Calculations on Sn2Ba in Fd-3m, No. 227 with PBEsol+D3(BJ) yield an E_form of -0.71 eV/atom.
With hybrid DFT (HSE06), we obtain for BaHBrCl in Pm, No. 6 (remark: doubtful: it includes the strain energy of another functional's geometry) a mixing energy relative to BaHBr2 and BaHCl2 in the P2/m structure of 11.42 meV per atom.
With HISS, we obtain for cubic diamond (C) (+1.12% shear, axes [001] and [110]) a calculated E_gap of 6.08 eV. When unstrained C (diamond, Fd-3m) is measured, the band gap is 5.48 eV (CVD).
Calculations on ZnCd2Sn2Te5 in R3m, No. 160 with hybrid DFT (HSE06) yield a calculated minimum vertical band gap of 1.491 eV.
With MEAM (force field), we obtain for L12 Pt3Co (+2.4% shear, axes [110] and [001]) (remark: without LO-TO splitting) a highest optical phonon frequency at Γ of 214 cm⁻¹.
Calculations on Si3GeC6 in Cm, No. 8 with PET-MAD-S 1.6 (machine-learned potential) (remark: without LO-TO splitting) yield a highest optical phonon frequency at Γ of 981 cm⁻¹.
Calculations on Mg2CdS3 in Cc, No. 9 with rev-vdW-DF2 (remark: doubtful: it includes the strain energy of another functional's geometry) yield an E_form of -1.26 eV/atom.
Calculations on TiRuAl4 in Amm2 with SevenNet-l3i5 (machine-learned potential) yield an E_form of -0.49 eV/atom.
Calculations on FeRhCoSi in F-43m (+1% uniaxial strain along [001]) with MACE-MPA-0 (machine-learned potential) yield a lowest optical phonon frequency at Γ (imaginary shown as negative) of 177.9 cm⁻¹.
Calculations on Ga2TeSe in P-6m2, No. 187 (+1.2% axial strain in the [11-20] direction) with HSE06+D3 yield a calculated minimum vertical band gap of 0.891 eV, an energy difference ΔE with respect to the unstrained lattice of 0.858 meV per atom and a uniaxial stress σ (positive in tension) of 0.926 GPa. Measurements on GaTe0.5Se0.5 (alloy, monoclinic, C2/m) find a band gap of 1.8 eV (nanostructure, photoluminescence).
With PET-OMat-S (machine-learned potential), we obtain for Ga2MgSe4 in P-42m, No. 111 (remark: without LO-TO splitting) a highest optical phonon frequency at Γ of 284 cm⁻¹.
Calculations on Bi2Ni in C2/m, No. 12 (+2.4% axial strain in the [001] direction) with HISS yield a calculated E_gap of 0.00 eV.